Computed values

Calculations on L21 SmAg2In with DFT-r2SCAN yield a bulk modulus K of 83 GPa.
With DFT-r2SCAN, we obtain for the (1-10) surface of Mn13Ge2 [P-1] a workfunction of 3.6 eV.
With DFT-r2SCAN, we obtain for Ca2NiSi3 [#191] a shear modulus of elasticity of 53 GPa and an elastic modulus (E) of 128 GPa.
With DFT-r2SCAN, we obtain for ZnIn2GeN4 [#121] a D_calc of 6.57 g/cm^3 and an energy of cohesion of 3.83 eV atom⁻¹.
With DFT-r2SCAN, we obtain for AcInN2 [Pnma] a volume per atom of 17 Å^3/atom.
With DFT-HSE06, we obtain for SrCaMn2O6 [Pmn21] a computed E_gap of 2.3 eV.
With DFT-r2SCAN, we obtain for LaIr2Ge2 [#139] a magnetization M of 0.0 μB per atom.
With DFT-r2SCAN, we obtain for an Au3Zn(401) slab [#64] a surface energy γ of 1.0 J/m2.
With r²SCAN+rVV10, we obtain for CsCdThPSe2 [#36] a D_calc of 5.71 g/cm^3 and an energy of cohesion of 4.21 eV atom⁻¹.
With DFT-r2SCAN, we obtain for TaB [#63] a shear modulus of elasticity of 228 GPa and an elastic modulus (E) of 547 GPa.
With DFT-r2SCAN, we obtain for Ni3IrPt2 [#12] a magnetization M of 0.6 μB per atom.
Calculations on WMoTe4 [P-6m2] with G0W0@r²SCAN (with r²SCAN's spin-orbit coupling added) yield a computed direct bandgap Eg,dir (G0W0 with SOC) of 1.00 eV and a computed difference between the direct and fundamental band gaps (G0W0+SOC) of 0.12 eV.
With DFT-PBEsol, we obtain for an Al5GeP4(11-20) slab [#160] a workfunction of 4.5 eV.
Calculations on a Ni2Pt9CuZn3Al(201) slab [#47] with DFT-r2SCAN yield a surface energy γ of 1.8 J/m2.
With DFT-r2SCAN, we obtain for C at an interstitial site in Co2Si-type Ni2Ge an Eb of one added C atom of -2.81 eV, a partial atomic volume of a single added C atom of 8.9 Å^3 and a ΔM_tot of the cell on adding one C atom of 0.00 μB.
Calculations on La3ThO6I [#63] with DFT-r2SCAN yield a formation energy per atom of -3.6 eV atom⁻¹.
With PBEsol ΔSCF, scaled to measurement, we obtain for La12Sc8Al11BO48 [#82] (site: La1) an est. first 4f-to-5d transition energy of Ce(III) in absorption of 2.21 eV.
With r²SCAN+rVV10, we obtain for Ge3Mo2O12 [#14] a shear modulus of elasticity of 52 GPa and an elastic modulus (E) of 135 GPa.
Calculations on a NaWS3(101) slab [#2] with r²SCAN+rVV10 yield a surface energy γ of 0.3 J/m2.
Calculations on BaTi4O6 [#123] with r²SCAN+U yield a volume per atom of 12 Å^3/atom.
Calculations on wurtzite GaN [#186] with DD-RSH-CAM with spin-orbit coupling yield a computed DD-RSH-CAM minimum direct gap minus fundamental gap of 0.00 eV.
Calculations on Cs4La7Th5Ge10Se14 [#1] with DFT-r2SCAN yield a bulk modulus K of 35 GPa.
With DFT-r2SCAN, we obtain for Mg23ZnSb4As4N8 [#38] an energy above the convex hull of competing phases of 25 meV/atom.
Calculations on Sc4Hf4SnC6 [#10] with DFT-PBEsol yield a formation energy per atom of -0.8 eV atom⁻¹.